Calculated properties

SnSb2Te4 in R-3m, no. 166 | rVV10 (remark: doubtful: the gap is so narrow that the bands may be crossed or inverted) | theoretical direct band gap 0.092 eV
RbSnGaF6 in P1, on the lattice of RbSnAlF6 | WC | theoretical direct band gap 4.592 eV
Mg2ZnN2 in I4/mmm, no. 139 | HISS+SOC | theoretical direct band gap 1.817 eV
Ca3MoO6 in R-3, no. 148 | HSE06 | theoretical direct band gap 4.115 eV
ordered ZnS0.5Te0.5 in P-4m2, no. 115, -1.6% axial strain in the [001] direction | MN12-L | theoretical direct band gap 1.245 eV
FrRbAg2Te2 in P-3m1, at 1.5 GPa | HSE06 | theoretical direct band gap 1.337 eV
PdSe2Br6 in P-1, no. 2, P = 3 GPa | r2SCAN+rVV10 | theoretical direct band gap 1.219 eV
LaSbS2F2 in Pmn2_1, no. 31 | HSE06 | theoretical direct band gap 2.588 eV
MgTe in F-43m, no. 216, (001)-plane biaxial strain: +1.6% | rMGGAC | theoretical direct band gap 3.924 eV; vs measured: unstrained MgTe (zincblende, F-43m): band gap 3.4 eV (direct, low temperature)
CsRbK2I4 in P2/m, at 2 GPa | WC | theoretical direct band gap 4.006 eV
ordered Ba0.8Ca0.2S in R-3m, no. 166 | HSE06 | theoretical direct band gap 3.333 eV
cubic BaZrO3, +2% [001] uniaxial strain, lateral dimensions fixed | HSE06 | theoretical direct band gap 4.849 eV; vs measured: unstrained BaZrO3 (cubic perovskite, Pm-3m): smallest direct gap 4.89 eV (UV-visible transmittance)
ordered Ga0.25Al0.75N in Amm2, no. 38, (001)-plane biaxial strain: -1% | HSE06 | theoretical direct band gap 4.538 eV; vs measured: Ga0.25Al0.75N (alloy, wurtzite, P63mc): band gap 5.25 eV (film, 300 K, deep-UV photoluminescence)
KTaO3 in Pm-3m, no. 221, +2.4% axial strain in the [001] direction | QSGW | theoretical direct band gap 5.234 eV; vs measured: unstrained KTaO3 (Pm-3m): smallest direct gap 4.15 eV (295 K, spectroscopic ellipsometry)
ordered CuAlSe0.5S0.5Te in C2, no. 5 | HISS | theoretical direct band gap 2.311 eV | hole effective mass (harmonic mean over directions) 0.381 m_0
Ag2SiTe3 in C2/c | HSE06 | theoretical direct band gap 0.604 eV